| compound | symmetry | system | functional | remark | result | experimental value |
|---|---|---|---|---|---|---|
| SnGeSeS | R3m | - | DFT-r2SCAN | - | density 4.77 g/cm³; energy above competing phases 60 meV/atom; cohesive energy 3.47 eV/atom | - |
| Hf2CoH5 | I4cm | - | DFT-r2SCAN | - | largest atomic moment 0.87 μB; magnetisation 0.20 T; size of the spin polarisation at Fermi level 15 %; lead of parallel spins over the best other order 7 meV per magnetic atom | - |
| NaAcSe2 | P-3m1 | - | r²SCAN+rVV10 | - | computed band gap 2.71 eV | - |
| sodium manganese fluoride (NaMnF3) | Fddd | gap: HSE06, wavelength: 589, thickness: 500 | r²SCAN+U with independent particles and HSE06's gap, at 589 nm | - | refractive index at 589 nm, if that lies below the direct gap 1.39; birefringence at 589 nm, if that lies below the direct gap 0.015 | - |
| Se4O8 | I-4 | - | r²SCAN+D4 | - | volume 20.6 Å³ per atom | Se4O8 (P42/mbc): volume 14.75 Å³/atom (286 K, diffraction) |
| UNbO4(OH)2 | P21/c | - | DFT-HSE06 | - | computed least direct gap 3.28 eV | - |
| Cs2CrCl6 | Fm-3m | - | r²SCAN+U | - | density 3.25 g/cm³; energy above competing phases 59 meV/atom | - |
| H2·H2O | P41212 | - | DFT-r2SCAN | - | formation energy -0.62 eV per atom | - |
| thallium scandium indium selenide (Tl2ScInSe4) | P2/m | - | r²SCAN+rVV10 | the crystal is unstable | energy to give off solid Se 1.22 eV per Se atom | - |
| MnVO3 | Cmcm | - | PBE+U | - | computed band gap 2.26 eV | - |
| osmium beryllium silicide (OsBeSi) | P4/nmm | - | DFT-r2SCAN | - | density 10.82 g/cm³; cohesive energy 5.87 eV/atom | - |
| iron silicide (Fe2Si) | P-3m1 | - | DFT-PBE | - | largest atomic moment 2.60 μB; magnetisation 0.00 T; size of the spin polarisation at Fermi level 0.0 %; lead of parallel spins over the best other order -10 meV per magnetic atom | - |
| Zr-Al compound ZrAl | P-6m2 | - | DFT-r2SCAN | - | formation energy -0.47 eV per atom | ZrAl (Cmcm): formation enthalpy -85 kJ/mol |
| thorium manganese iodide (Th2Mn2I) | Cmcm | - | DFT-r2SCAN | - | volume 27.3 Å³ per atom | - |
| Mn6FeCo3 | P4/nmm | - | DFT-r2SCAN | - | largest atomic moment 3.75 μB; magnetisation 0.00 T; size of the spin polarisation at Fermi level 0.0 %; lead of parallel spins over the best other order -131 meV per magnetic atom | - |
| hafnium iron nickel silicide (Hf3Fe2Ni2Si4) | Imm2 | - | DFT-r2SCAN | - | formation energy -0.71 eV per atom | - |